Simulation summary

hybrid DFT (HSE06) run on silicon(IV) sulfide [Fdd2] finished: calculated minimum vertical gap between the valence and conduction bands = 4.25 eV
r2SCAN with the coupling to phonons run on Li₂CuSi [F-43m], spin-orbit: if heavy finished: Sommerfeld coefficient γ (r2SCAN, SOC-corrected where applicable) = 3.11 mJ/(mol K²)
DFT (r2SCAN) run on Mg₂ZrAlB₈ [P2/m] finished: E_form = -0.27 eV/atom
r2SCAN+rVV10 run on alpha-plumbous oxide [P4/nmm] finished: net magnetic moment μ = 0.00 μB per atom
DFT (r2SCAN) run on AgMgBeAlTe₄ [Pc], (010) facet finished: surface energy per unit area = 0.29 J/m^2
hybrid DFT (HSE06) run on ordered Ga₀.₂₅Al₀.₇₅N [P-4m2] finished: net magnetic moment μ = 0.00 μB per atom
DFT (r2SCAN) run on MnGeO₄ [Cmmm], (010) facet finished: ionization potential = 7.41 eV
r2SCAN+rVV10 run on Li2CdZnGa6As8 [Pmm2], (100) surface finished: surface energy per unit area = 0.80 J/m^2
DFT (r2SCAN) run on YRhAl5 [P4/mmm], spin-orbit: if heavy finished: r2SCAN resistivity of a square wire of width 8 nm at 300 K, including any spin-orbit correction = 21.8 micro-ohm cm
phonons at Γ and the response to a field (r2SCAN+rVV10) run on AgInAl₄Te₈ [C2] finished: ε_s (AMSET input) = 10.2, effective PO phonon energy ħω_PO = 24 meV
r2SCAN+rVV10 run on thallium bismuth disulfide [R-3m] finished: mean atomic volume = 26.8 Å³/atom [measured: volume = 26.59 Å³/atom (295 K, diffraction)]
hybrid DFT (HSE06) run on LiZnInP₂ [P-4m2] finished: E_form = -0.50 eV/atom